DFT results

orthorhombic MgSiN2 (Pna21) | PBEsol | lattice parameter along the a axis: 5.278 Å | lattice constant b: 6.473 Å | unit-cell parameter c: 4.996 Å | ρ<sub>calc</sub>: 3.129 g/cm^3 | average nearest-neighbor distance: 1.827 Å | shortest Mg–X distance (X any atom): 2.071 Å [measured: a = 5.282, b = 6.459, c = 4.986 Å (293 K, powder XRD, on the paper's own axes), density = 3140 kg/m³ (ceramic, 300 K)]
NaZnO<sub>4</sub> (P2/m), under uniaxial strain of +1.5% in the [010] direction | PET-OMat-S (machine-learned potential) | elastic strain energy: 0.637 meV/atom | σ (uniaxial, tension positive): 1.211 GPa
MoHfC2 (P-3m1) | PBEsol | ρ<sub>calc</sub>: 10.66 g/cm^3 | average nearest-neighbor distance: 2.245 Å | lattice parameter along the a axis: 3.124 Å | unit-cell parameter c: 5.502 Å | average distance from the Hf site to its 6 nearest neighbors: 2.316 Å
TeI<sub>2</sub> (P4<sub>2</sub>/mnm), under 1 GPa pressure | r2SCAN+D3(BJ) | volume per atom: 44.8 A^3/atom
Ga2AlP3 (P3m1) | PBE | calculated E<sub>g</sub>^dir: 1.736 eV
ordered PbMgS<sub>1.75</sub>Se<sub>0.25</sub> (Cm), -1% (100) biaxial strain | PBEsol | directional harmonic mean hole mass ⟨1/m<sub>h</sub>*⟩⁻¹: 0.363 m_e | elastic strain energy: 0.769 meV/atom | half-trace of the in-plane stress tensor (compression negative): -0.439 GPa
Mg2CdZnTe4 (Cm) | PBE | ρ<sub>calc</sub>: 4.545 g/cm^3 | average nearest-neighbor distance: 2.755 Å | lattice parameter along the a axis: 16.90 Å | lattice constant b: 4.554 Å | unit-cell parameter c: 7.904 Å | β (conventional cell): 117.8 °
WReSe<sub>4</sub> (P-6m2), under 2 GPa pressure | PBE+D3(BJ) | volume per atom: 18.9 A^3/atom
A-type La<sub>2</sub>O<sub>3</sub>, +3% (0001) biaxial strain | PET-OMat-S+D3(BJ) (machine-learned potential) | elastic strain energy: 18.34 meV/atom | half-trace of the in-plane stress tensor (compression negative): 5.880 GPa
Ga<sub>6</sub>AlSb<sub>7</sub> (Imm2) | PBEsol | volume per atom: 28.7 A^3/atom
SiH (P-3m1), -2% (0001) biaxial strain | r2SCAN+D3(BJ) | electron effective mass: 0.30 m_e
K3TaNb2O9 (Cmmm) | MACE-MPA-0 (machine-learned potential) | enthalpy of formation: -2.67 eV/atom